Simulation summary

TaCu (Pnma) (on the lattice of TaIr) was studied in DFT-LDA, where its calculated band gap equals 0.00 eV.
SnVS4 (P2/m) was studied in HISS, where its largest spin moment on one atom equals 1.758 μB.
Cd2Zn3S3Se2 (Imm2) was studied in r2SCAN meta-GGA, where its hole mass (harmonic mean over directions) equals 0.380 m_e.
Within DFT (PBEsol), Hg2Be4S3Se3 (P3m1) is found to have an elastic constant C13 of 45.47 GPa, an elastic constant C33 of 169.6 GPa, an elastic constant C44 of 32.63 GPa, a Poisson's ratio (Hill average) of 0.289, a longitudinal speed of sound in a polycrystal of 4.578 km/s and a transverse speed of sound in a polycrystal of 2.494 km/s.
Hg3PbS4 (P-43m) was studied in DFT (PBEsol), where its static dielectric constant equals 18.1.
Within HSE06 hybrid DFT, BaPt2Zn4 (I4/mmm) is found to have a lowest optical phonon at the zone centre (negative if imaginary) of 62.27 cm⁻¹.
Co3Si (Fm-3m) was studied in r2SCAN meta-GGA, where its formation energy equals -0.26 eV per atom.
RuIrNiAl3 (P3m1) was studied in SCAN, where its density of states within about 0.2 eV of the Fermi level equals 0.419 states/eV per atom.
BaPdPt2O6 (Cmmm) was studied in GAM, where its lowest optical phonon at the zone centre (negative if imaginary) equals 82.75 cm⁻¹.
Within DFT (PBEsol), Li2AcGaSe3S (Cm) is found to have a formation energy of -1.36 eV per atom.
Within HSE06+D3(BJ), Hf3S5Se (Cm) is found to have a volume of 21.7 Å³ per atom.
Within SevenNet-l3i5 (machine-learned potential), Cd2Al2SiGeN6 (P1) is found to have a shear modulus (Hill average) of 83.08 GPa, a Young's modulus (Hill average) of 214.0 GPa, a highest zone-centre vibration of the computed cell of 829.9 cm⁻¹, an energy of mixing from CdAlSiN3 and CdAlGeN3 in the P21 structure of 2.490 meV/atom, a Poisson's ratio (Hill average) of 0.288 and a longitudinal speed of sound in a polycrystal of 7.237 km/s.
Mg7S5SeTe (R3m) was studied in DFT (PBEsol), where its density equals 3.367 g/cm³, its mean distance to the nearest neighbour equals 2.645 Å, its lattice constant a equals 3.766 Å, its lattice constant c equals 64.67 Å and its mean distance from the Mg site to its first shell of neighbours equals 2.649 Å.
Within DFT (PBEsol), V4Mo (R-3m) (P = 8 GPa) is found to have a lowest optical phonon at the zone centre (negative if imaginary) of 220.6 cm⁻¹.
Within PET-MAD-S 1.6+D3(BJ) (machine-learned potential), GaAlAsSb (Pmc21) ((100) plane strained biaxially by -0.5%) is found to have a volume of 25.4 Å³ per atom.
WRu2Ni (P4/mmm) (+2% strain applied along the [001] axis) was studied in MACE-MPA-0 (machine-learned potential) (remark: without LO-TO splitting), where its highest zone-center phonon equals 201 cm⁻¹.
InAl4Sb5 (I-4m2) ((001) plane strained biaxially by -1.6%) was studied in PET-OMAD-S (machine-learned potential), where its volume equals 29.7 Å³ per atom.
Within rigid-ion Morse (force field), zinc-blende SrO (F-43m) is found to have a volume of 23.2 Å³ per atom. As measured, SrO (Fm-3m) has a volume of 17.19 Å³/atom (298 K, diffraction).
TaSi2CGe2 (Imm2) was studied in PET-MAD-S 1.6 (machine-learned potential), where its shear modulus (Hill average) equals 40.57 GPa, its Young's modulus (Hill average) equals 108.3 GPa, its Poisson's ratio (Hill average) equals 0.335, its longitudinal speed of sound in a polycrystal equals 5.155 km/s, its transverse speed of sound in a polycrystal equals 2.566 km/s and its elastic Debye temperature equals 328.9 K.
NiP (Cmcm) was studied in OFR2, where its volume equals 12.1 Å³ per atom. As measured, NiP (Pbca) has a volume of 12.72 Å³/atom (diffraction).
Within r2SCAN meta-GGA, Ca2BN2Cl (R-3m) (remark: without LO-TO splitting) is found to have a highest zone-center phonon of 1782 cm⁻¹.
PbBe4SSe4 (I-4m2) was studied in DFT (PBEsol) (remark: doubtful), where its electron effective mass equals 0.81 electron masses.
Cr3MnSn2 (P4mm) was studied in MACE-MPA-0 (machine-learned potential), where its volume equals 14.9 Å³ per atom.
Within DSH, ZnO2 (Pa-3) (remark: doubtful: the step to a band edge, which was taken from another method's bands, may not hold here) is found to have a calculated band gap of 5.82 eV. As measured, ZnO2 (Pa-3) has a band gap of 4.6 eV (nanostructure, optical absorption).
Within DFT-LDA, Sc2AlSi2 (P4/mbm) is found to have a formation energy of -0.80 eV per atom.
Within DFT (PBEsol), NbRu2Ni (P4/mmm) is found to have an elastic constant C13 of 226.7 GPa, an elastic constant C33 of 376.3 GPa, an elastic constant C44 of 184.2 GPa, a Poisson's ratio (Hill average) of 0.287, a longitudinal speed of sound in a polycrystal of 6.492 km/s and a transverse speed of sound in a polycrystal of 3.549 km/s.
Within r2SCAN meta-GGA, Sr2Ni3AuZn4 (Amm2) is found to have a formation energy of -0.24 eV per atom.
LaTi2PdRh (I4mm) was studied in r2SCAN meta-GGA, where its density of states within about 0.2 eV of the Fermi level equals 0.814 states/eV per atom.
Hf2ZrCuN (P4/mmm) was studied in DFT-LDA, where its formation energy equals -0.87 eV per atom.
Within vdW-DF3-opt2, Pb3Sn2Se4Te (R3m) (remark: doubtful: it includes the strain energy of another functional's geometry) is found to have a formation energy of -0.49 eV per atom.
Within PET-MAD-S 1.6 (machine-learned potential), Lu3InC2F4 (Cm) is found to have a bulk modulus of 86 GPa.
L12 VIr3 was studied in HSE06 hybrid DFT, where its volume equals 13.6 Å³ per atom. Experimentally, it has a volume of 13.83 Å³/atom (diffraction).